monoclinic SnSSe (P2₁/m), two-dimensional (2D) nanosheet, 3 layers by DFT (LDA) -> ionization energy 6.20 eV
trigonal In₃NPAs(112̄0) (P3m1), 4.0 Å film by DFT (r2SCAN) -> specific surface energy 0.40 J m⁻²
tetragonal scandium aluminum nitride Sc₂AlN₃(110) (I4/mmm), 6.6 Å film by r²SCANh -> calculated band gap 1.96 eV
CsRbF2 (R-3m), (11-20) surface, 8.4 Å film by WC (remark: doubtful: it includes the strain energy of another functional's geometry) -> specific surface energy 0.26 J m⁻²
tetragonal magnesium aluminum niobium oxide Mg₄AlNbO₈ (I4̄), neutral hydrogen interstitial (Hᵢ), 28-atom cell, from the pure elements by DFT (PBEsol) (remark: doubtful: it includes the strain energy of another functional's geometry) -> defect formation energy 1.37 eV
trigonal MoSSe (P3m1), antimony dopant on a molybdenum site (Sb_{Mo}) (site 4 of 4), 25% Sb by rev-vdW-DF2 -> calculated energy gap between occupied and unoccupied states 0.000 eV
scheelite-type PbWO₄(001) (I4₁/a), 9.2 Å film by DFT (PBE) -> ionization energy 7.26 eV
monoclinic ordered Hf₀.₅Ti₀.₅N (P2/m) by DFT (PBEsol) -> mean bond length at the Ti site for 6-fold coordination 2.167 Å
VCoCu (Imm2), (010) surface, 3.5 Å film by DFT (PBEsol) -> calculated band gap 0.00 eV
wurtzite ZnS by PET-OMAD-S (machine-learned potential) -> V/N 19.2 A^3/atom; vs expt.: volume = 19.81 Å³/atom (diffraction)
hexagonal hafnium zirconium niobium nitride HfZr₂NbN₄ (P6̄m2) by DFT (PBEsol) -> DOS within ~0.4 eV of E_F 0.325 states/eV per atom
rhombohedral bismuth ruthenium oxide BiRuO₃ (R3c) by DFT (PBE) -> c44 76.69 GPa, isotropic Poisson ratio (VRH) 0.335
tetragonal ordered Hf₀.₅Zr₀.₅Al₃(100) (I4mm), 9.9 Å film by DFT (PBEsol) -> specific surface energy 1.86 J m⁻²
cubic magnesium silver antimonide MgAgSb (F4̄3m) by DFT (r2SCAN) -> DOS within ~0.4 eV of E_F 0.125 states/eV per atom
rutile GeO2 (P42/mnm), (110) surface, 9.4 Å film by DFT (r2SCAN) -> conduction band minimum below the vacuum level 5.94 eV
monoclinic tantalum niobium oxide TaNbO₅ (Pm), neutral vacant oxygen site (Va_{O}) (site 5 of 5), 28-atom cell by DFT (PBE) (remark: doubtful: the moment doesn't fit the electron count, so bands are partly filled on this k-mesh) -> net spin magnetisation per cell 1.315 μ_B, maximum local spin moment 0.569 μ_B
monoclinic ordered WSe₁.₅S₀.₅ (Cm) by GLLB-SC -> hole effective mass (harmonic mean over directions) 0.792 mₑ
cubic Ta-Nb-Ir compound Ta₂NbIr (Fm3̄m), neutral iridium-on-niobium antisite defect (Ir_{Nb}), 32-atom cell by r²SCAN+rVV10 -> DOS within ~0.4 eV of E_F 0.607 states/eV per atom
Sb₂SeTe₂, neutral vacant antimony site (Va_{Sb}) in a sheet, 35-atom cell by DFT (PBEsol) (remark: doubtful) -> net spin magnetisation per cell 0.911 μ_B
Hf3WO8 (Cmmm), (010) surface, 10.4 Å film by MACE-MPA-0 (machine-learned potential) -> specific surface energy 0.86 J m⁻²
YScInN3 (Imm2), (010) surface, 9.4 Å film by PET-OMat-S (machine-learned potential) -> specific surface energy 0.84 J m⁻²
chalcopyrite CdGeP₂ (I4̄2d), magnesium dopant on a cadmium site (Mg_{Cd}), 1 in 8 by PET-OMAD-S (machine-learned potential) -> substitution energy E_sub -0.80 eV
trigonal Ni-Ru-Al compound Ni₂RuAl₃ (P3̄m1) by DFT (PBE) -> density 6.556 g/cm3, mean NN distance 2.526 Å, unit cell dimension a 4.143 Å, length of lattice vector c 5.101 Å, mean bond length at the Ru site for 8-fold coordination 2.552 Å, mean bond length at the Ni site for 8-fold coordination 2.537 Å
monoclinic lithium silver fluoride LiAgF₄(001) (P2₁/c), 8.1 Å film by DFT (PBEsol) -> specific surface energy 0.19 J m⁻²
tetragonal Bi₂O₂Se (I4/mmm) by DFT (PBEsol) -> V/N 18.2 A^3/atom; vs expt.: volume = 18.49 Å³/atom (diffraction)
rhombohedral cadmium mercury zinc selenide Cd₃HgZn₄Se₈ (R3m) by DFT (PBE) -> transverse elastic wave velocity in the polycrystal 1.859 km s⁻¹, θ_D from the mean sound velocity 207.7 K
Ga3AsSb2 (P3m1), (11-20) surface, 8.5 Å film by DFT (PBEsol) -> ionization energy 4.69 eV
indium nitride InN, (112̄0) slab, 5.3 Å film by hybrid DFT (HSE06) -> calculated band gap 1.30 eV; vs expt.: bulk InN (wurtzite, P63mc): band gap = 0.7 eV (298 K, approximate)
β-tin-type InSb (I-4m2), (100) surface, 5.8 Å film by DFT (PBEsol) -> DOS within ~0.2 eV of E_F 0.421 states/eV per atom
Ag (Fm-3m), neutral N interstitial, 27-atom cell, from the pure elements by PET-OMAD-S (machine-learned potential) -> defect formation energy 3.23 eV
orthorhombic ZrGeO₄ (F222) by MACE-MPA-0 (machine-learned potential) -> V/N 13.0 A^3/atom; vs expt.: ZrGeO4 (I41/a): volume = 10.41 Å³/atom (diffraction)
rhodplumsite (Rh₃Pb₂S₂) by r²SCAN+rVV10 -> DOS within ~0.4 eV of E_F 0.493 states/eV per atom